Calculated properties

With rSCAN, we obtain for alpha-quartz SiO2 in P3221 a computed minimum direct energy gap of 6.870 eV. Measurements on SiO2 (P42/mnm) find an optical gap of 8.75 eV (single crystal, 290 K, optical absorption threshold).
Calculations on ZnSe in P63mc (on the lattice of ZnS) with GW (G0W0 from PBE) yield a computed minimum direct energy gap of 2.970 eV. In the lab, unstrained ZnSe (wurtzite, P63mc) shows a band gap of 2.83 eV (300 K, direct).
With DFT (LDA), we obtain for 1T-HfS2 in P-3m1 a computed minimum direct energy gap of 1.552 eV.
With DFT-PBEsol, we obtain for AlGa3N4 in Pm (uniaxially strained by -1.2% along [010]) a computed minimum direct energy gap of 2.350 eV. Measurements on AlGa3N4 (alloy, P63mc) find a band gap of 3.95 eV (film, 106 nm, 300 K, spectroscopic ellipsometry).
With DFT-PBE, we obtain for GeZn4O5 in R3m a computed minimum direct energy gap of 0.802 eV.
With PBE0, we obtain for YScGaN3 in P3m1 a computed minimum direct energy gap of 3.702 eV.
Calculations on Mo4SSe7 in Pm (uniaxially strained by -2.4% along [100]) with HSE06@PBE yield a computed minimum direct energy gap of 1.425 eV.
With PBE+D3(BJ), we obtain for In4BAs2Sb3 in Cm (remark: doubtful: the gap is so narrow that the bands may be crossed or inverted) a computed minimum direct energy gap of 0.216 eV.
With HSE06@PBE, we obtain for SnGeSeTe in Pm (at 1.5 GPa) a computed minimum direct energy gap of 0.859 eV.
Calculations on GeSi11 in Cm (+3.6% biaxial strain in (001), no Poisson relaxation) with DFT-r2SCAN yield a computed minimum direct energy gap of 1.048 eV.
Calculations on Na4SSe in Amm2 (using the Ag4SSe cell parameters) with HSE03 yield a computed minimum direct energy gap of 2.474 eV.
Calculations on PbBaO2 in Pma2 (uniaxially strained by +3% along [100]) with HSE06@PBE yield a computed minimum direct energy gap of 2.392 eV.